We ran PET-MAD-S 1.6 (machine-learned potential) on MgSiAs2 [Pna21] and found that its bulk modulus is 61 GPa.
We ran SevenNet-0 (machine-learned potential) on Na2TaNbO6 [#146] and found that its bulk modulus is 111 GPa.
When CuAlGaSe4 [#82] is calculated with PET-MAD-S 1.6 (machine-learned potential), the bulk modulus is 41 GPa.
We ran EAM (force field) on TiTaMo6 [P4/mmm] and found that its bulk modulus is 233 GPa.
We ran MACE-MPA-0 (machine-learned potential) on AgCu2Al [#160] and found that its bulk modulus is 101 GPa.
When ordered Cd0.5Hg0.5S [#156] (on the lattice of CdHgSe2) is calculated with Stillinger-Weber (force field), the bulk modulus is 46 GPa.
We ran PET-OMat-S (machine-learned potential) on Li4InH4 [#87] and found that its bulk modulus is 37 GPa.
When InScN2 [Cm] (on the lattice of InGaN2) is calculated with PET-OMAD-S (machine-learned potential), the bulk modulus is 207 GPa.
We ran PBEsol on ordered Cs0.5Na0.5Cl [#63] and found that its bulk modulus is 19 GPa.
When rock-salt zinc telluride [#225] is calculated with PET-OMat-S (machine-learned potential), the bulk modulus is 56 GPa. When ZnTe (F-43m) is measured, the bulk modulus is 51 GPa.
We ran MACE-MPA-0 (machine-learned potential) on Pt4Ni4Ge3Si5 [#6] and found that its bulk modulus is 154 GPa.
We ran SevenNet-0 (machine-learned potential) on ordered AlP0.25As0.75 [#8] and found that its bulk modulus is 77 GPa.
When Mg4AgBi2Sb3 [Pm] is calculated with PET-OMAD-S (machine-learned potential), the bulk modulus is 39 GPa.
When ordered Ta0.5Nb0.5P [#44] is calculated with PET-MAD-S 1.6 (machine-learned potential), the bulk modulus is 170 GPa.
When face-centered cubic rhodium is calculated with PBEsol, the bulk modulus is 297 GPa. When it is measured, the bulk modulus is 270.4 GPa (measurement temperature between 1 and 300 K).
We ran PET-OMAD-S (machine-learned potential) on In3AlNSb3 [Pmm2] and found that its bulk modulus is 57 GPa.